Mg1 O4 Zn3 (space group Cm), (001)-plane biaxial strain: +1.5% by PBE0@PBE → theoretical band gap 3.6 eV [lab value: Mg0.25Zn0.75O (alloy, wurtzite, P63mc): band gap = 3.8 eV (film, 300 K, optical absorption)]
Al1 N3 Sc1 Y1 (space group Cm) by HSE06 → theoretical band gap 1.4 eV
Cd1 In2 Se2 Te2 (space group C2), +3% [100] uniaxial strain, lateral dimensions fixed by PBEsol+D3(BJ) → theoretical band gap 0.7 eV
Ge1 Si1 (space group P-6m2), uniaxial strain ∥ [11-20]: +1% by HSE06 → theoretical band gap 0.9 eV [lab value: Si0.5Ge0.5 (alloy, amorphous): optical gap = 1.43 eV (film, hydrogenated a-Si,Ge:H, about 50 at.% Ge, magnetron sputtered, Tauc plot)]
AlPSe4 (space group I222) by HSE06@PBE → theoretical band gap 1.9 eV
Th2P2SeS (space group P21/m), at 2 GPa by r2SCAN → theoretical band gap 0.0 eV
As1 In4 Sb3 (space group P-43m), fixed Ga₄AsSb₃ cell by HSE06 → theoretical band gap 0.9 eV
Ag1 Cu1 In2 Pt4 (space group P4/mmm), uniaxial strain ∥ [110]: -4.5% by r2SCAN → theoretical band gap 0.0 eV